DFT results

Calculations on MgO in F-43m with rigid-ion Morse (force field) yield a shear modulus (Hill average) of 29.96 GPa, a Young's modulus (Hill average) of 83.03 GPa, an elastic constant C11 of 135.6 GPa, an elastic constant C12 of 114.2 GPa and an elastic constant C44 of 57.88 GPa. When MgO (Fm-3m) is measured, the shear modulus is 131 GPa and the Young's modulus is 310 GPa (ceramic, typical value).

Calculations on WMoSi4 in Cmmm with PBE yield a shear modulus (Hill average) of 185.1 GPa and a Young's modulus (Hill average) of 430.0 GPa.

With PBE, we obtain for ferroelectric LiNbO3 in R3c a shear modulus (Hill average) of 56.45 GPa, a Young's modulus (Hill average) of 143.5 GPa, an elastic constant C11 of 185.0 GPa, an elastic constant C12 of 58.49 GPa, an elastic constant C13 of 60.19 GPa and an elastic constant C33 of 216.0 GPa. In experiments on it, the shear modulus is 66.2 GPa (trigonal, single crystal, 293 K, Hill average of single-crystal constants, adiabatic, resonance), the Young's modulus is 170 GPa, the C11 is 200 GPa (single crystal, constant electric field), the C12 is 53 GPa (single crystal), the C13 is 75 GPa (single crystal, constant field) and the C33 is 240.1 GPa (single crystal, constant electric field, Brillouin scattering).

With PET-OMAD-S (machine-learned potential), we obtain for PbSi₃Ge₂Sn₂ in Fmm2 a shear modulus (Hill average) of 26.48 GPa, a Young's modulus (Hill average) of 68.67 GPa, a highest zone-centre vibration of the computed cell of 426.3 cm⁻¹ and an energy of mixing from Si2GeSn and Pb2GeSn in the Pmm2 structure of 43.35 meV/atom.

Calculations on Cs2O6BrCl in Cm with MACE-MPA-0 (machine-learned potential) yield a shear modulus (Hill average) of 6.03 GPa and a Young's modulus (Hill average) of 15.45 GPa.

With PET-OMAD-S (machine-learned potential), we obtain for Sc₆AlGa₃N₁₀ in Amm2 a shear modulus (Hill average) of 152.9 GPa, a Young's modulus (Hill average) of 369.6 GPa, a highest zone-centre vibration of the computed cell of 715.3 cm⁻¹, an energy of mixing from Sc3Ga2N5 and Sc3Al2N5 in the I4/mmm structure of 1.135 meV/atom, a Poisson's ratio (Hill average) of 0.208 and a longitudinal speed of sound in a polycrystal of 9.001 km/s.

Calculations on FeCoPdNi in Pmmm with MACE-MPA-0 (machine-learned potential) yield a shear modulus (Hill average) of 90.74 GPa, a Young's modulus (Hill average) of 233.3 GPa and a Poisson's ratio (Hill average) of 0.285.

With SevenNet-l3i5 (machine-learned potential), we obtain for ZnGeN₂ in R3m a shear modulus (Hill average) of 72.85 GPa, a Young's modulus (Hill average) of 189.3 GPa, an elastic constant C11 of 281.9 GPa, an elastic constant C12 of 125.2 GPa, an elastic constant C13 of 76.31 GPa and an elastic constant C33 of 295.2 GPa.